According to GGA-PBEsol, TaNbMoC2 (tantalum niobium molybdenum carbide) (space group No. 160) has an E_form of -0.5 eV/atom.
As measured, RuO2 (P42/mnm) has a plasma energy of 5.22 eV (Drude term of Drude-Lorentz fit, bulk) and a plasma energy of 3.16 eV (in the basal plane, for light polarised along a, at 10 K and at room temperature, from optical reflectivity, on a single crystal). At the r²SCAN level, RuO2 (space group P42/mnm) shows an average DOS within approximately ±0.2 eV of the Fermi level of 0.485 states/eV per atom, a free-carrier plasma energy averaged over all directions of 3.434 eV, an in-plane Drude plasma frequency of 3.475 eV, a free-carrier plasma energy in the c direction of 3.350 eV, a directionally averaged resistivity–mean free path product of 13.86 10⁻¹⁶ Ω m² and an in-plane ρλ product of 13.57 10⁻¹⁶ Ω m².
According to HSE06@PBE, HfSiC2 (space group No. 160) (-0.5% (0001) biaxial strain) has a theoretical energy band gap of 2.0 eV.
Experiment gives LiNO3 (R-3c) a formation enthalpy of -1.001 eV/atom (298 K). According to GGA-PBE, LiNO3 (space group No. 167) (remark: doubtful: it includes the strain energy of another functional's geometry) has an E_form of -0.9 eV/atom.
At the LDA level, B2 RuGa (space group Pm-3m) (+1% biaxial strain in the (110) plane) (remark: without LO-TO splitting) shows a top zone-centre optical mode of 232 cm^-1.
At the GGA-PBE level, the Rh-Ir-Al compound RhIrAl2 (space group No. 123) shows an average DOS within approximately ±0.2 eV of the Fermi level of 0.300 states/eV per atom, an average Fermi velocity of 4.390 10⁵ m/s, a G_VRH of 95.70 GPa, a VRH-averaged elastic modulus E of 249.7 GPa, an elastic stiffness constant C11 of 309.4 GPa and an elastic stiffness constant C12 of 161.2 GPa.
According to GGA-PBE, SnPb2S2Se (space group No. 139) has a mean atomic volume of 28 Å³/atom.
At the PBE+D3(BJ) level, cubic BaCl2 (space group No. 225) shows a G_VRH of 12.33 GPa, a VRH-averaged elastic modulus E of 32.75 GPa, an elastic stiffness constant C11 of 54.27 GPa, an elastic stiffness constant C12 of 20.53 GPa and an elastic stiffness constant C44 of 9.97 GPa.
According to r²SCAN+D3(BJ), InAl2N3 (indium aluminum nitride) (space group No. 119) has an electron band mass of 0.23 m_0.
According to PET-OMAD-S (machine-learned potential), ordered Cd0.25Zn0.75Se (space group No. 8) has a mean atomic volume of 24 Å³/atom.
At the GGA-PBEsol level, CaMg2Sb2 (calcium magnesium antimonide) (space group No. 164) ((0001)-plane biaxial strain: +1%, cell clamped out of plane) shows an E_strain of 1.859 meV atom⁻¹ and a mean in-plane normal stress in the tension-positive convention of 1.073 GPa.
According to GGA-PBEsol, ordered Ga0.5Sc0.5N (space group No. 160) (using the GaAlN2 cell parameters) has a mean nearest-neighbor separation of 1.890 Å and an average Sc-site bond length (4 nearest neighbors) of 1.961 Å.
As measured, unstrained ScSe (Fm-3m) has a volume of 20.09 Å³/atom (diffraction). At the SevenNet-l3i5 (machine-learned potential) level, NaCl-type ScSe (ε_[110] = +1.5%, uniaxial) shows a mean atomic volume of 21 Å³/atom.
At the LDA level, B2 ScCd (space group Pm-3m) shows an average DOS within approximately ±0.2 eV of the Fermi level of 1.079 states/eV per atom, an average Fermi velocity of 3.203 10⁵ m/s, a G_VRH of 36.50 GPa, a VRH-averaged elastic modulus E of 95.75 GPa, an elastic stiffness constant C11 of 103.9 GPa and an elastic stiffness constant C12 of 75.14 GPa.
At the GGA-PBEsol level, Li2CN2 (space group I4/mmm) shows a harmonic mean of the directional hole effective masses of 1.108 m_0, a G_VRH of 15.35 GPa, a VRH-averaged elastic modulus E of 41.91 GPa, an elastic stiffness constant C11 of 63.28 GPa and an elastic stiffness constant C12 of 31.59 GPa.
According to MACE-MPA-0 (machine-learned potential), Ta2VN3 (tantalum vanadium nitride) (space group No. 174) has a B_0 of 244 GPa.
At the PET-OMAD-S (machine-learned potential) level, ThCr2Si2-type LaCo2Si2 shows a B_0 of 126 GPa.
According to GGA-PBEsol, BaHgO2 (barium mercury oxide) (space group No. 166) has a theoretical minimum direct band gap of 2.677 eV.
In the lab, unstrained ScAs (Fm-3m) shows a resistivity of 219 μΩ cm (powder, 300 K, four-lead). According to r²SCAN, B1 ScAs ((001)-plane biaxial strain: +2%, cell clamped out of plane) has a phonon-limited in-plane resistivity ρ_ab at 300 K of 22.90 micro-ohm cm, a ρ_ph(300 K) along c of 20.34 micro-ohm cm, a λ of 0.104 and an electron mean free path λ (300 K) of 28.00 nm.
According to GGA-PBE, the Nb-W-Mo compound NbWMo2 (space group No. 225) has a lowest q = 0 optical phonon frequency ν_opt (minus sign if imaginary) of 181.7 cm^-1.
At the PET-OMAD-S (machine-learned potential) level, InAl2PAs2 (space group No. 119) shows a G_VRH of 31.56 GPa, a VRH-averaged elastic modulus E of 81.90 GPa, an elastic stiffness constant C11 of 118.2 GPa, an elastic stiffness constant C12 of 32.72 GPa, an elastic stiffness constant C13 of 52.98 GPa and an elastic stiffness constant C33 of 93.14 GPa.
Experiment gives Li2O (Fm-3m) a highest zone-centre phonon of 520 cm⁻¹ (antifluorite, powder, Raman spectroscopy). At the WC level, antifluorite Li2O (remark: without LO-TO splitting) shows a top zone-centre optical mode of 538 cm^-1.
When TaB2 (P6/mmm) is measured, the volume is 8.93 Å³/atom (diffraction). According to PET-OMAD-S (machine-learned potential), AlB2-type TaB2 (space group P6/mmm) has a mean atomic volume of 9 Å³/atom.
When unstrained Mg2Si (Fm-3m) is measured, the smallest direct gap is 2.17 eV (roughly, at 77 K, by reflectivity). According to mBJ, Mg2Si (magnesium silicide) (space group No. 225) (ε_[111] = +1%, uniaxial) has a theoretical minimum direct band gap of 2.315 eV.